## Ge$_2$VSbSe$_5$ in P3m1
rVV10 results
V/N: 24.1 Å3/atom

## Ag2Fe2Si2O7 in Ama2
PBE+U results
V/N: 13.7 Å3/atom

## Mg$_2$GeSiN$_4$ in Pc
PBEsol results
V/N: 11.2 Å3/atom

## beta-Co
r2SCAN results
V/N: 10.8 Å3/atom
observed: volume 11.13 Å³/atom (291 K, diffraction)

## Sn$_2$Ge$_3$ in Cm
GFN1-xTB (tight binding) results
V/N: 27.3 Å3/atom

## LiCsSO in P3m1
revTPSS results
V/N: 26.0 Å3/atom

## AlLaO$_3$ in R$\bar{3}$
PBE results
V/N: 12.9 Å3/atom
observed: AlLaO3 (Pm-3m): volume 11.11 Å³/atom (diffraction)

## WMoS4 in R3m, +3% uniaxial strain along [11-20]
SevenNet-l3i5+D3(BJ) (machine-learned potential) results
V/N: 17.5 Å3/atom

## CrCoY$_2$O$_6$ in P2$_1$/c
PBE+U results
V/N: 11.0 Å3/atom

## SnCdCu$_2$O$_4$ in P$\bar{3}$m1, under 8 GPa pressure
PBEsol results
V/N: 13.5 Å3/atom

## NbIr$_2$BiS$_8$ in Pmn2$_1$, (001) biaxial strain, ε = +1%
r2SCAN+D3(BJ) results
V/N: 20.8 Å3/atom

## Hg4SSe2Te in P3m1
r2SCAN results
V/N: 30.1 Å3/atom

## rock-salt LiCl, (110) biaxial strain, ε = -1%
PBEsol results
V/N: 16.0 Å3/atom
observed: unstrained LiCl (Fm-3m): volume 17.00 Å³/atom (diffraction)

## GaB$_2$N$_3$ in Cmcm
rev-vdW-DF2 results
V/N: 10.0 Å3/atom

## WSO$_6$ in I4/mmm, under 7.5 GPa pressure
PET-OMAD-S (machine-learned potential) results
V/N: 10.6 Å3/atom

## SnCs$_2$BrI$_5$ in I4mm, (001) biaxial strain, ε = -1.2%
PET-MAD-S 1.6 (machine-learned potential) results
V/N: 43.2 Å3/atom

## Zn$_2$SSe in P3m1, (0001) biaxial strain, ε = +1.5%
LDA results
V/N: 20.7 Å3/atom

## Sr2BiTaO6 in P4/mmm
PBE results
V/N: 15.7 Å3/atom

## BaPd2Sb2 in P4/mmm, -1% biaxial strain in the (001) plane
CHGNet 0.3.0 (machine-learned potential) results
V/N: 26.2 Å3/atom

## In$_7$Cu$_3$Ni$_4$ in P3m1, under 20 GPa pressure
PBE results
remark: doubtful
V/N: 15.6 Å3/atom

## SnMnCu$_2$Te$_4$ in I$\bar{4}$2m
PBE results
V/N: 29.9 Å3/atom

## Cd$_4$Te$_3$S in Cm
Stillinger-Weber (force field) results
V/N: 31.5 Å3/atom

## Sr2Pr2Fe4O11 in Cmmm
PBE+U results
V/N: 12.8 Å3/atom

## NbLaO$_4$ in P$\bar{4}$m2
PBEsol results
V/N: 12.4 Å3/atom
observed: NbLaO4 (C2/c): volume 13.85 Å³/atom (diffraction)